Computed values

According to PBEsol, Ga2Tl2S3Te (Pm) has a formation energy from the elements of -0.28 eV per atom.
According to mBEEF, PbHf2KO6 (C2/c) has a density of electronic states g(E) within roughly 0.4 eV on either side of the Fermi level of 0.213 states/eV per atom.
According to PET-OMAD-S (machine-learned potential), SnZnPb2Te4 (R3m) has a C44 of 21.58 GPa, a νH of 0.381, a polycrystalline longitudinal sound velocity of 2.778 km s⁻¹, a S-wave velocity of the polycrystalline material of 1.217 km s⁻¹ and a Debye characteristic temperature from elastic data of 131.9 K.
According to r2SCAN, CuCoMnV (Pmmm) (remark: doubtful; without LO-TO splitting) has a highest Γ-point phonon frequency of 299 cm-1.
According to r2SCAN, Ni9BiSb2O3 (P-3m1) (+2.4% shear strain between [0001] and [1-100]) has an average nearest-neighbor distance of 2.138 angstrom, a shortest Sb–neighbor distance in the first coordination shell of 2.743 angstrom and a longest Sb–neighbour distance in the first coordination sphere of 2.833 angstrom.
According to PET-OMat-S (machine-learned potential), Pb3Ba (R-3m) (under biaxial strain of -0.8% in the (0001) plane) has an E_strain of 0.802 meV per atom and an average in-plane stress (σxx + σyy)/2 (tensile > 0) of -0.479 GPa.
At the PBEsol level, GaRh5As (P4/mmm) shows a density of electronic states g(E) within roughly 0.2 eV on either side of the Fermi level of 0.846 states/eV per atom.
According to PET-OMat-S (machine-learned potential), CsFe2P2 (I4/mmm) has a formation energy from the elements of -0.51 eV per atom.
According to rVV10, BaSbS2F (P21/c) has a minimum optical phonon frequency ω_min at the Γ point (imaginary modes negative) of 24.79 cm-1.
According to AM05, MnCaPH (P63mc) (fixed CaCdPH cell) has a net magnetic moment μ of 1.19 μ_B/atom.
At the r2SCAN+D3(BJ) level, TaSn2S3Se3 (P3m1) shows a formation energy from the elements of -0.65 eV per atom.
According to MACE-MPA-0 (machine-learned potential), NdSb2O4Cl (P4/mmm) has a bulk elastic modulus of 77 GPa.
According to HSE06, AlIrTiSr (F-43m) has a calculated smallest valence-to-conduction band gap at the same k-point of 1.408 eV, a hole conductivity effective mass (directional harmonic mean) of 0.492 m0, a C11 of 186.4 GPa, a C12 of 87.92 GPa and a C44 of -1.43 GPa.
At the DD-r2SCANH level, zinc aluminate spinel (Fd-3m) (uniaxial [110] strain of -0.5%) shows a calculated band gap Eg of 7.52 eV.
According to r2SCAN+D3(BJ), Sr9Cd4Bi9 (Pbam) (-1% biaxial strain in the (010) plane) has a density of electronic states g(E) within roughly 0.4 eV on either side of the Fermi level of 0.257 states/eV per atom, an E_strain of 1.378 meV per atom and an average in-plane stress (σxx + σyy)/2 (tensile > 0) of -0.686 GPa.
At the rVV10 level, CO2 (carbon dioxide) (P42/mnm) (under 2 GPa pressure) shows a volume per atom of 12.1 Å^3/atom. Measurements on CO2 (Pa-3) at ambient pressure find a volume of 14.82 Å³/atom (150 K, diffraction).